Computed values

According to PBE, wurtzite GaP has an electron effective mass of 0.18 m_e. Measurements on GaP (F-43m) find an electron mass of 0.25 m_e (n-type, cyclotron mass, B along [100], pulsed-field cyclotron resonance).
At the r2SCAN level, rock-salt TiN shows an electron-phonon coupling constant λ of 0.761 and an electrons' mean free path at 300 K of 3.707 nm.
According to LDA, A15 Mo3Al (space group Pm-3n, No. 223) has a calculated band gap of 0.00 eV. Experiment gives it a band gap of 0 eV (a metal, no gap).
At the PBEsol level, hcp Re (space group P6_3/mmc, No. 194) (4 GPa) shows a volume of 14.4 Å³/atom. In the lab, Re (P63/mmc) at ambient pressure shows a volume of 14.71 Å³/atom (diffraction).
At the PBEsol level, ScYAl2N4 (space group P4mm, No. 99) shows a volume of 10.9 Å³/atom.
At the EAM (force field) level, β1-Cu3Al shows a volume of 13.2 Å³/atom.
According to LDA, BaMg2SbAs (space group C2/m, No. 12) has a hole mass (harmonic mean over directions) of 0.248 m_e and an energy of mixing from BaMg2Sb2 and BaMg2As2 in the P-3m1 structure of 13.83 meV/atom.
At the PBEsol level, Ti2Cd (space group I4/mmm, No. 139) (remark: without LO-TO splitting) shows a highest zone-center phonon of 275 cm-1.
At the PBEsol level, WMoGeSi (space group P3m1, No. 156) shows a density of states within about 0.2 eV of the Fermi level of 0.355 states/eV per atom, a mean Fermi velocity of 4.202 10⁵ m/s, a shear modulus (Hill average) of 110.9 GPa, a Young's modulus (Hill average) of 283.8 GPa, an elastic constant C11 of 285.8 GPa and an elastic constant C12 of 136.0 GPa.
According to GW (G₀W₀@PBE), zinc-blende CdTe (space group F-43m, No. 216) (+1.5% (001) biaxial strain, out-of-plane dimension fixed) has a calculated smallest direct gap of 1.236 eV. As measured, unstrained CdTe (F-43m) has a band gap of 1.47 eV (direct).
At the r2SCAN level, L12 HfRh3 (-3.6% (001) biaxial strain, out-of-plane dimension fixed) shows a density of states within about 0.2 eV of the Fermi level of 0.735 states/eV per atom, a mean Fermi velocity of 5.008 10⁵ m/s, a Drude plasma energy (mean over directions) of 6.546 eV, a Drude plasma energy (in the basal plane) of 6.620 eV, a Drude plasma energy (along c) of 6.395 eV and a resistivity times mean free path, ρλ (mean over directions) of 7.023 10⁻¹⁶ Ω m².
According to RPBE, B2 ZrOs has a volume of 17.9 Å³/atom. Experiment gives ZrOs (Pm-3m) a volume of 17.37 Å³/atom (diffraction).
According to PBEsol, 2H-SiC (space group P63mc) (at 4 GPa) has an elastic constant C33 of 569.0 GPa, an elastic constant C44 of 151.4 GPa, a Poisson's ratio (Hill average) of 0.188, a longitudinal speed of sound in a polycrystal of 12.20 km/s, a transverse speed of sound in a polycrystal of 7.562 km/s and an elastic Debye temperature of 1146 K. When SiC (3C, F-43m) at ambient pressure is measured, the Debye temperature is 1200 K. When SiC (phase not stated) at ambient pressure is measured, the Poisson's ratio is 0.14 (ceramic grade SiC-2), the longitudinal speed of sound is 12000 m/s (ceramic, sintered) and the transverse speed of sound is 7640 m/s (ceramic, density 3.1 g/cm3, acoustic microscopy pulse echo).
According to EAM (force field), W3Ta (space group P42/mmc) has a lowest optical phonon at the zone centre (negative if imaginary) of 99.07 cm⁻¹.
At the LDA level, rock-salt CaSe (+2.4% (001) biaxial strain, out-of-plane dimension fixed) shows a calculated band gap of 1.89 eV. In the lab, unstrained CaSe (NaCl type, Fm-3m) shows a band gap of 3.85 eV (single crystal, 2 K, indirect, X conduction band to Gamma valence band).
According to HSE06@PBE, KAuF4 (space group I4/mcm, No. 140) (in the KBrF4 lattice) has a calculated band gap of 4.61 eV.